Computed values

With optB88-vdW, we obtain for titanium germanide (Ti5Ge3) in P-31m, trigonal a density of states within about 0.4 eV of the Fermi energy of 0.785 states/eV per atom.
With DFT (PBEsol), we obtain for a neutral platinum vacancy in intermetallic W2IrPt in P4/mmm, tetragonal (relative to the pure elements, supercell of 36 atoms) a ΔEf of 3.31 eV.
With BEEF-vdW, we obtain for Nb substituting for Sn in CaLa2SnO6 in R-3 (1 in 4) a total spin moment ms of the cell of 0.999 Bohr magnetons and a largest single-site spin moment (m_max) of 0.561 Bohr magnetons.
With r2SCAN+rVV10, we obtain for a neutral cobalt-on-sulfur antisite defect in Cs2CoS2F in P-3m1, trigonal (relative to the pure elements, supercell of 24 atoms) (remark: doubtful: it includes the strain energy of another functional's geometry) a ΔEf of 2.74 eV.
Calculations on Pb substituting for Hf (13-fold site) in Hf3Te2 in I4/mmm (1 in 15) with rVV10 yield a ΔE_sub of 1.67 eV.
With vdW-DF-cx, we obtain for zinc-site niobium in zinc telluride (ZnTe) in P6_422, hexagonal (1 in every 12 substituted) a total spin moment ms of the cell of 3.001 Bohr magnetons and a largest single-site spin moment (m_max) of 2.019 Bohr magnetons.
Calculations on Hg3Mg6SeS5Te3 in P31m, trigonal with AK13 yield a direction-averaged hole mass mh (harmonic mean) of 0.415 mₑ.
With hybrid DFT (HSE06), we obtain for a neutral Ga interstitial in AgHg2GaSe4 in I-42m (32-atom cell, from the pure elements) (remark: doubtful: it includes the strain energy of another functional's geometry) a ΔEf of 2.12 eV.
With hybrid DFT (HSE06), we obtain for Fe substituting for Pt (site 2 of 5) in VPt12Pd3 in P4/mmm (8.33% Fe) a density of states within about 0.4 eV of the Fermi energy of 0.521 states/eV per atom, a spin polarisation near the Fermi level of -15.95 %, a total spin moment ms of the cell of 10.71 Bohr magnetons and a largest single-site spin moment (m_max) of 3.813 Bohr magnetons.
With hybrid DFT (HSE06), we obtain for a neutral hydrogen interstitial defect in Ga5AlP3As3 in P3m1, trigonal (calculated in a cell of 36 atoms) a calculated maximum bandgap in the neighbourhood of the Fermi energy of 1.567 eV and a calculated occupied-unoccupied gap of 0.000 eV.
With DFT (PBEsol), we obtain for Rb4KF5 in I4/mmm a formation energy from the elements of -2.67 eV/atom.
Calculations on the (100) face of Li2CdSiS4 in I-4, tetragonal (14.0 Å thick) with r2SCAN+D4 yield a calculated Eg (direct) of 3.138 eV. In the lab, bulk Li2CdSiS4 (Pmn21) shows a band gap of 3.76 eV.
With DFT (PBEsol), we obtain for In2TeMoO8 in Cmmm, orthorhombic an atomic volume of 12.5 Å^3/atom.
Calculations on the (0001) surface of Sr3CoC3N3 in P63/m (8.0 Å film) with hybrid DFT (HSE06) yield an electron affinity (EA) of 1.59 eV.
With DFT (PBEsol), we obtain for silver-site erbium in chalcopyrite AgAlS2 (1 in every 8 substituted) a calculated maximum bandgap in the neighbourhood of the Fermi energy of 0.364 eV and a calculated occupied-unoccupied gap of 0.000 eV. In experiments on undoped AgAlS2 (chalcopyrite, I-42d), the band gap is 3.13 eV.
Calculations on polonium-site indium in Cs2PoBr6 in Fm-3m, cubic (1 in every 4 substituted) with r2SCAN+rVV10 (remark: doubtful) yield a total spin moment ms of the cell of 0.490 Bohr magnetons and a largest single-site spin moment (m_max) of 0.046 Bohr magnetons.
Calculations on ordered ZnAs1.75P0.25 in P1, triclinic with hybrid DFT (HSE06) (remark: doubtful: it includes the strain energy of another functional's geometry) yield an energy of mixing ΔE_mix (reference states: ZnP2 and ZnAs2, both in space group Pna21) of 8.127 meV per atom.
With MS-PBEl, we obtain for a neutral arsenic vacancy in Al4PAsSb2 in Amm2, orthorhombic (relative to the pure elements, supercell of 48 atoms) (remark: doubtful: it includes the strain energy of another functional's geometry) a ΔEf of 3.54 eV.
With AM05, we obtain for a neutral lithium self-interstitial in sodium lithium yttrium fluoride (NaLiY2F8) in Cmcm, orthorhombic (calculated in a cell of 24 atoms) a total spin moment ms of the cell of 1 Bohr magnetons and a largest single-site spin moment (m_max) of 0.064 Bohr magnetons.
With DFT (PBEsol), we obtain for the (010) surface of MgCuInTe3 in Cm (6.6 Å film) an electron affinity (EA) of 4.19 eV.
Calculations on the (11-20) face of KMnSbI6 in P312, trigonal (11.3 Å thick) with DFT (r2SCAN) yield a specific surface energy of 0.13 J/m^2.
Calculations on americium-site tungsten in RbAmCO5 in P6_3/mmc, hexagonal (1 in every 6 substituted) with hybrid DFT (HSE06) (remark: doubtful) yield a density of states within about 0.4 eV of the Fermi energy of 0.149 states/eV per atom and a spin polarisation near the Fermi level of 99.99 %.
With PET-MAD-S 1.6 (machine-learned potential), we obtain for the (110) face of tungsten ruthenium germanide (WRuGe2) in Fm-3m, cubic (8.6 Å thick) a specific surface energy of 1.24 J/m^2.
Calculations on Pt substituting for Ir in MgYIr4 in F-43m (6.25% Pt) with DFT (r2SCAN) yield a lattice parameter a of 7.442 angstrom, a ⟨dNN⟩ (dopant site, 6-fold coordination) of 2.667 angstrom and a volumetric strain based on volume per atom of 0.258 %.